{"compound": "Ti2AgAl3", "space_group": "R-3m", "method": "DFT (r2SCAN)", "volume [Å³/atom]": 16.2}
{"compound": "Cs2Ga6Ge3S14", "space_group": "P-3m1", "method": "r²SCAN+rVV10", "volume [Å³/atom]": 24.5}
{"compound": "ZnV2Te2O10", "space_group": "P-1", "method": "DFT (r2SCAN)", "volume [Å³/atom]": 12.0}
{"compound": "NiPt5", "space_group": "C2/m", "method": "DFT (r2SCAN)", "volume [Å³/atom]": 14.7}
{"compound": "Na7PaS6", "space_group": "R3", "method": "DFT (r2SCAN)", "volume [Å³/atom]": 24.2}
{"compound": "PtCu2Zn", "space_group": "I-4m2", "method": "DFT (r2SCAN)", "volume [Å³/atom]": 12.9}
{"compound": "C8H15N3O3S", "space_group": "P-1", "method": "r²SCAN+rVV10", "volume [Å³/atom]": 8.9}
{"compound": "CuNi5Te8", "space_group": "F-43m", "method": "DFT (r2SCAN)", "volume [Å³/atom]": 22.1}
{"compound": "ErMn2", "space_group": "P63/mmc", "method": "DFT (r2SCAN)", "volume [Å³/atom]": 19.4, "experimental value": "volume = 17.35 Å³/atom (diffraction)"}
{"compound": "EuIrGe3", "space_group": "I4mm", "method": "DFT (r2SCAN)", "volume [Å³/atom]": 19.7}
{"compound": "SbO2F", "space_group": "Pnna", "method": "DFT (r2SCAN)", "volume [Å³/atom]": 14.1}
{"compound": "Zr4Rh7Ge6", "space_group": "Im-3m", "method": "DFT (r2SCAN)", "volume [Å³/atom]": 15.9}
{"compound": "Nb13W3", "space_group": "Amm2", "method": "DFT (r2SCAN)", "volume [Å³/atom]": 17.5}
{"compound": "Cs2GaAcI6", "space_group": "C2/m", "method": "r²SCAN+rVV10", "volume [Å³/atom]": 49.2}
{"compound": "Y6RhIn2", "space_group": "P-62m", "method": "DFT (r2SCAN)", "volume [Å³/atom]": 28.0}
{"compound": "Ti3Rh2Cu", "space_group": "P4/mmm", "method": "DFT (r2SCAN)", "volume [Å³/atom]": 14.6}
{"compound": "Sc4Ni2InGe4", "space_group": "C2/m", "method": "DFT (r2SCAN)", "volume [Å³/atom]": 17.3}
{"compound": "SrCaPdZn", "space_group": "R3m", "method": "r²SCAN+rVV10", "volume [Å³/atom]": 30.4}
{"compound": "Tl2AlF5", "space_group": "Cmcm", "method": "DFT (r2SCAN)", "volume [Å³/atom]": 18.2, "experimental value": "volume = 19.32 Å³/atom (diffraction)"}
{"compound": "Pt3Bi2Sb2", "space_group": "P21/c", "method": "DFT (r2SCAN)", "volume [Å³/atom]": 23.9}
{"compound": "NaLi2BiBr6", "space_group": "R3", "method": "r²SCAN+rVV10", "volume [Å³/atom]": 27.4}
{"compound": "ThCrB4", "space_group": "Pbam", "method": "DFT (r2SCAN)", "volume [Å³/atom]": 10.8, "experimental value": "volume = 10.76 Å³/atom (diffraction)"}
{"compound": "PdCuZn", "space_group": "P21/m", "method": "DFT (r2SCAN)", "volume [Å³/atom]": 13.3}
{"compound": "NaCuZrSe3", "space_group": "Pnma", "method": "DFT (r2SCAN)", "volume [Å³/atom]": 22.5}
{"compound": "CaP", "space_group": "P-6m2", "method": "DFT (r2SCAN)", "volume [Å³/atom]": 24.3}
{"compound": "CaPd3Al", "space_group": "Cm", "method": "DFT (r2SCAN)", "volume [Å³/atom]": 18.0}
{"compound": "AuCrSnSe3", "space_group": "Cmcm", "method": "DFT (r2SCAN)", "volume [Å³/atom]": 23.2}
{"compound": "MnInZrSe3", "space_group": "Cmcm", "method": "DFT (r2SCAN)", "volume [Å³/atom]": 24.2}
{"compound": "C10H12ClN3O", "space_group": "P-1", "method": "r²SCAN+rVV10", "volume [Å³/atom]": 9.2}
{"compound": "Ca6PdIn3", "space_group": "P21/m", "method": "DFT (r2SCAN)", "volume [Å³/atom]": 28.9}
{"compound": "Mg2RhIn2", "space_group": "Ibam", "method": "DFT (r2SCAN)", "volume [Å³/atom]": 21.5}
{"compound": "ordered PdSn0.5Ge0.5", "space_group": "Pmn21", "method": "DFT (r2SCAN)", "volume [Å³/atom]": 17.8}